DFT results

Compound	Symmetry	Case	Functional	Remark	Result	lab value
NbPdSi	Pnma, #62	-	LDA	-	average DOS within approximately ±0.4 eV of the Fermi level 0.574 states/eV per atom	-
InRh<sub>2</sub>Ta<sub>2</sub>	I4/mmm, #139	-	LDA	-	average DOS within approximately ±0.4 eV of the Fermi level 0.678 states/eV per atom	-
FeO<sub>6</sub>Rb<sub>2</sub>Ru	R3m, #160	-	LDA+U	-	average DOS within approximately ±0.4 eV of the Fermi level 0.408 states/eV per atom; spin polarization near E<sub>F</sub> 41.34 %; largest single-site spin moment (m<sub>max</sub>) 3.562 μ_B	-
AlIn<sub>2</sub>N<sub>2</sub>Sb	P3m1, #156	-	PBEsol	doubtful	average DOS within approximately ±0.4 eV of the Fermi level 0.203 states/eV per atom	-
AuIr<sub>4</sub>PdZn<sub>6</sub>	I4/mmm, #139	-	optB88-vdW	-	average DOS within approximately ±0.4 eV of the Fermi level 0.461 states/eV per atom	-
Hf2SnVSe8	P3m1	-	PBEsol+SOC	-	average DOS within approximately ±0.4 eV of the Fermi level 0.321 states/eV per atom; largest single-site spin moment (m<sub>max</sub>) 1.360 μ_B; largest single-atom μ<sub>orb</sub> (magnitude) 0.025 μ_B	-
LuRu	Pm-3m, #221	-	WC	-	average DOS within approximately ±0.4 eV of the Fermi level 0.994 states/eV per atom	-
NbS (niobium monosulfide)	Cmcm, #63	-	HSE12	-	average DOS within approximately ±0.4 eV of the Fermi level 0.469 states/eV per atom	-
HfMn<sub>3</sub>Ti<sub>2</sub>V<sub>6</sub>	Immm, #71	-1.2% isotropic strain within the (001) plane	HSE06	-	average DOS within approximately ±0.4 eV of the Fermi level 0.658 states/eV per atom; energy difference ΔE with respect to the unstrained lattice 4.862 meV/atom; mean in-plane stress (negative in compression) -4.857 GPa	-
PtSSe	P3m1, #156	-	LDA	-	average DOS within approximately ±0.4 eV of the Fermi level 0.180 states/eV per atom	-
RhSn<sub>2</sub>	I4/mcm, #140	-	LDA	doubtful	average DOS within approximately ±0.4 eV of the Fermi level 0.422 states/eV per atom	-
InGaAs2	P4/nmm	-	r2SCAN	doubtful	average DOS within approximately ±0.4 eV of the Fermi level 0.341 states/eV per atom	-
RhNiMgIn	Pmmm	-	WC	-	average DOS within approximately ±0.4 eV of the Fermi level 0.381 states/eV per atom	-
C<sub>2</sub>SiTa<sub>2</sub>Zr	P6<sub>3</sub>mc, #186	-	HSE06	-	average DOS within approximately ±0.4 eV of the Fermi level 0.294 states/eV per atom	-
Y6NiPdAg4	C2/m	-	TM	-	average DOS within approximately ±0.4 eV of the Fermi level 0.734 states/eV per atom	-
GaSi<sub>2</sub>Y<sub>2</sub>	C2/m, #12	-	HSE06	-	average DOS within approximately ±0.4 eV of the Fermi level 0.372 states/eV per atom; maximum zone-centre vibrational frequency of the computational cell 386.1 cm⁻¹	-
CoCu<sub>2</sub>Pt	C2/m, #12	-	r2SCAN	-	average DOS within approximately ±0.4 eV of the Fermi level 0.488 states/eV per atom; spin polarization near E<sub>F</sub> -37.01 %; largest single-site spin moment (m<sub>max</sub>) 2.029 μ_B	-
AsIn<sub>4</sub>NSb<sub>2</sub>	Pm, #6	-	HSE06	-	average DOS within approximately ±0.4 eV of the Fermi level 0.076 states/eV per atom; maximum zone-centre vibrational frequency of the computational cell 489.6 cm⁻¹; alloy formation enthalpy from the Pmm2 parent compounds In<sub>4</sub>NSb<sub>3</sub> and In<sub>4</sub>NAs<sub>3</sub> 0.871 meV/atom	-
CdNS3	R-3	-	TASK	-	average DOS within approximately ±0.4 eV of the Fermi level 0.156 states/eV per atom	-
Mg2TiAl	F222	-	HSE06	-	average DOS within approximately ±0.4 eV of the Fermi level 0.432 states/eV per atom; spin polarization near E<sub>F</sub> -13.75 %; maximum zone-centre vibrational frequency of the computational cell 297.1 cm⁻¹; largest single-site spin moment (m<sub>max</sub>) 2.002 μ_B; alloy formation enthalpy from the I4/mmm parent compounds Ti<sub>3</sub>Al and Mg<sub>3</sub>Al 84.80 meV/atom	-
MnO<sub>4</sub>W	Cmmm, #65	-	AM05	-	average DOS within approximately ±0.4 eV of the Fermi level 0.415 states/eV per atom; largest single-site spin moment (m<sub>max</sub>) 3.685 μ_B	MnO4W (wolframite, monoclinic P2/c): ordered moment = 4.5 μB (for Mn, 9 K, neutron diffraction)
FeB-type hafnium monosilicide	Pnma, #62	-	AM05	-	average DOS within approximately ±0.4 eV of the Fermi level 0.275 states/eV per atom	-
MnS<sub>4</sub>Ta	P2/m, #10	-	v2-sregTM	-	average DOS within approximately ±0.4 eV of the Fermi level 0.431 states/eV per atom; spin polarization near E<sub>F</sub> 19.11 %; largest single-site spin moment (m<sub>max</sub>) 3.340 μ_B	-
Mg2TaAlB8	P6/mmm	-	r2SCAN+SOC	-	average DOS within approximately ±0.4 eV of the Fermi level 0.143 states/eV per atom	-